Calculated properties

When Zn3SSe2 [P31m] is calculated with r2SCAN meta-GGA, the cell volume per atom is 21.7 A^3/atom.
We ran optB88-vdW on SnAgMg$_6$ [P4/mmm, No. 123] and found that its cell volume per atom is 21.2 A^3/atom.
When potassium yttrium tetrafluoride [P4/mmm, No. 123] is calculated with DFT (PBEsol), the cell volume per atom is 15.0 A^3/atom. Experiment gives KYF4 (P32) a volume of 16.39 Å³/atom (293 K, diffraction).
When MgCa$_2$Se$_3$ [P$\bar{3}$m1, No. 164] is calculated with DFT-LDA, the cell volume per atom is 23.1 A^3/atom.
We ran r2SCAN meta-GGA on Ba4SeTe3 [Cmmm] (+1.6% biaxial strain in the (001) plane) and found that its cell volume per atom is 43.0 A^3/atom.
We ran HSE06 hybrid DFT on Ga$_3$NSb$_2$ [Cm, No. 8] and found that its cell volume per atom is 21.7 A^3/atom.
We ran HSE06+D3 on 1T-hafnium diselenide [P$\bar{3}$m1, No. 164] (uniaxially strained by +0.8% along [1$\bar{1}$00]) and found that its cell volume per atom is 25.7 A^3/atom.
We ran PET-OMat-S (machine-learned potential) on Zn$_2$BaGe$_2$ [I4/mmm, No. 139] and found that its cell volume per atom is 22.4 A^3/atom.
We ran PET-OMAD-S (machine-learned potential) on Cs$_2$GeCl$_2$I$_2$ [I4/mmm, No. 139] and found that its cell volume per atom is 37.3 A^3/atom.
When SnTaZrSe$_6$ [P3m1, No. 156] is calculated with DFT-LDA, the cell volume per atom is 22.8 A^3/atom.
When W$_4$Zn$_3$CdO$_{16}$ [P2, No. 3] (under biaxial strain of +1% in the (100) plane) is calculated with DFT (PBEsol), the cell volume per atom is 11.4 A^3/atom.
We ran HSE06 hybrid DFT on ditantalum silicide [I4/mcm, No. 140] (under biaxial strain of +1.5% in the (001) plane) and found that its cell volume per atom is 16.3 A^3/atom.
When VSeBr [P2$_1$/m, No. 11] (external pressure of 2 GPa) is calculated with HSE06+D3, the cell volume per atom is 21.8 A^3/atom.
We ran DFT-LDA on Lu2S2Te [P-3m1] and found that its cell volume per atom is 23.5 A^3/atom.
We ran DFT (PBEsol) on PtMnH$_6$ [R$\bar{3}$, No. 148] and found that its cell volume per atom is 7.9 A^3/atom.
When Pd2AgAu [P2/m] is calculated with DFT-LDA, the cell volume per atom is 15.2 A^3/atom.